Formula	Symmetry	expt.	Method	Néel temperature from linear-response theory [K]
Sr3Fe2O4Cl2	I4/mmm	Néel temperature 378 K	r2SCAN linear response, Monte Carlo	376